Computed values

CoNiSi (F-43m), on the lattice of PtNiSi / PBE / mean distance to the nearest neighbour: 2.431 Å / mean distance from the Co site to its 4 nearest neighbours: 2.431 Å
NbSn2SSe5, sheet / PBE (remark: doubtful) / work function: 5.34 eV
hafnium(IV) sulfide, sheet, -1.5% biaxial strain in its plane / PET-OMat-S (machine-learned potential) (remark: without LO-TO splitting) / highest zone-center phonon: 322 cm⁻¹
BiCuC₂O₆ (R3̄, #148) / SevenNet-0 (machine-learned potential) (remark: without LO-TO splitting) / highest zone-center phonon: 1340 cm⁻¹
B3NPAs (Cm) / MACE-MPA-0 (machine-learned potential) (remark: without LO-TO splitting) / highest zone-center phonon: 814 cm⁻¹
dinickel germanide (P6₃/mmc, #194), -1% biaxial strain in the (0001) plane / r²SCAN / calculated band gap: 0.00 eV
SnSrLi₂S₄ (I4̄2m, #121), +1.2% uniaxial strain along [100] / CHGNet 0.3.0 (machine-learned potential) / volume: 22.6 Å³ per atom; vs experiment: unstrained SnSrLi2S4 (I-42m): volume 21.94 Å³/atom (296 K, diffraction)
A15 GaMo₃ (Pm3̄n, #223), +1.5% biaxial strain in the (001) plane / PBE / density of states within about 0.2 eV of the Fermi level: 0.476 states/eV per atom / energy relative to the unstrained cell: 9.526 meV/atom / mean in-plane stress, positive in tension: 6.584 GPa
Ge₂Si (Fm3̄m, #225) / SevenNet-l3i5 (machine-learned potential) / lowest optical phonon at the zone centre (negative if imaginary): 32.75 cm⁻¹
ScBN₂ (P3̄m1, #164), on the lattice of AlBN2 / rev-vdW-DF2 (remark: doubtful) / density of states within about 0.2 eV of the Fermi level: 0.504 states/eV per atom
wurtzite gallium monoarsenide, +3.6% uniaxial strain along [0001] / PBE / lowest optical phonon at the zone centre (negative if imaginary): 58.82 cm⁻¹
CuPdCo (P3̄m1, #164), +1.5% biaxial strain in the (0001) plane, other dimensions held / PW91 / calculated band gap: 0.00 eV
ZnAu₂GeS₄ (I4̄2m, #121), at 3 GPa / PBEsol / volume: 20.2 Å³ per atom
BaSnZrNbO6 (P4mm) / SevenNet-0 (machine-learned potential) (remark: without LO-TO splitting) / highest zone-center phonon: 604 cm⁻¹
ordered As₂S₁.₅Se₁.₅ (Cm, #8) / PBE0@PBE / calculated band gap: 1.76 eV; vs experiment: As2S1.5Se1.5 (amorphous): optical gap 2.0 eV
3R-copper(I) chromite / SevenNet-0 (machine-learned potential) (remark: not the ground state) / volume: 11.5 Å³ per atom; vs experiment: volume 10.91 Å³/atom (diffraction)
PbAu₂P₂ (Cmcm, #63), -1.5% biaxial strain in the (001) plane / vdW-DF-cx / density of states within about 0.2 eV of the Fermi level: 0.338 states/eV per atom / energy relative to the unstrained cell: 5.423 meV/atom / mean in-plane stress, positive in tension: -2.847 GPa
Ga₆Ir₆Mg (P6/mmm, #191), at 8 GPa / LDA / density of states within about 0.4 eV of the Fermi level: 0.599 states/eV per atom
rock-salt titanium(III) nitride (Fm3̄m, #225), -1.5% biaxial strain in the (001) plane / PET-OMAD-S (machine-learned potential) / lowest optical phonon at the zone centre (negative if imaginary): 509.9 cm⁻¹
Cu2InGaO4 (C2/m), -2% uniaxial strain along [001] / r²SCAN / volume: 12.2 Å³ per atom
ordered CuGa₀.₅Al₀.₅O₂ (P3̄m1, #164) / PBEsol (remark: doubtful) / hole mass (harmonic mean over directions): 3.951 m_e
ZrCe (R3̄m, #166), +1% biaxial strain in the (0001) plane / PBEsol / lattice constant a: 3.239 Å / lattice constant c: 15.98 Å / density: 7.934 g/cm³ / mean distance to the nearest neighbour: 3.239 Å / shortest distance from Ce to its first shell of neighbours: 3.239 Å / longest distance from Ce to its first shell of neighbours: 3.255 Å
W₄N₃ (I4/mmm, #139) / LDA / density of states within about 0.2 eV of the Fermi level: 0.690 states/eV per atom
ZrTi3Si4 (Pm), +3% biaxial strain in the (100) plane, other dimensions held / PET-OMAD-S (machine-learned potential) / energy relative to the unstrained cell: 27.63 meV/atom / mean in-plane stress, positive in tension: 9.027 GPa
PtSnZr₂Se₈, sheet, -0.8% uniaxial strain along a shortest lattice vector / LDA / ionization energy: 5.56 eV
MoZrCN (P3m1, #156), -1.5% uniaxial strain along [0001] / r²SCAN / volume: 11.7 Å³ per atom
chalcopyrite magnesium silicon arsenide / PBEsol / lowest optical phonon at the zone centre (negative if imaginary): 71.00 cm⁻¹
WMoO6 (P4/nmm), +1% biaxial strain in the (110) plane / PBEsol / lattice constant a: 5.310 Å / lattice constant c: 8.058 Å / density: 5.493 g/cm³ / mean distance to the nearest neighbour: 1.806 Å / shortest distance from W to its first shell of neighbours: 1.736 Å / longest distance from W to its first shell of neighbours: 1.910 Å
SnC₃ (P4̄m2, #115), -1.6% uniaxial strain along [001] / PBE / mean transverse strain: 0.450 %
ordered Rb₀.₅K₀.₅VF₄ (Pmmn, #59) / PBE+U / volume: 15.8 Å³ per atom
CoMo₃BC₂ (Cmcm, #63) / PBE / formation energy: 0.05 eV per atom
K3V2SbO6 (C2/m) / PBE+U / volume: 14.0 Å³ per atom